Calculated properties

| formula | symmetry | system | theory | volume [Å³/atom] | measured |
|---|---|---|---|---|---|
| Pb3Si5 | Amm2, no. 38 | - | PET-OMAD-S (machine-learned potential) | 26.5 | - |
| tetragonal LiInO2 | - | - | DFT (PBEsol) | 10.9 | - |
| monoclinic In2Ge2O7 | - | - | DFT (PBEsol) | 13.1 | volume = 12.73 Å³/atom (300 K, diffraction) |
| GaSc3N4 | P-43m | - | PET-OMAD-S (machine-learned potential) | 13.5 | - |
| BAl5As6 | Pmm2, no. 25 | - | SevenNet-0 (machine-learned potential) | 21.8 | - |
| HgSiN2 | Pna21, no. 33 | under an applied pressure of 2.5 GPa | SevenNet-l3i5 (machine-learned potential) | 12.6 | - |
| ZrGeSi4O12 | C2 | - | rigid-ion Morse (force field) | 13.9 | - |
| beta-InSe | - | - | revPBE+D3(BJ) | 29.0 | - |
| KLaHf2O6 | Amm2, no. 38 | - | MACE-MPA-0+D3(BJ) (machine-learned potential) | 13.9 | - |
| Ge3Sn | P63mc | - | DFT (PBEsol) | 25.7 | - |
| WAsI | P-6m2, no. 187 | - | DFT (LDA) | 20.3 | - |
| ThBiSe | P4/nmm, no. 129 | - | SevenNet-l3i5 (machine-learned potential) | 28.7 | - |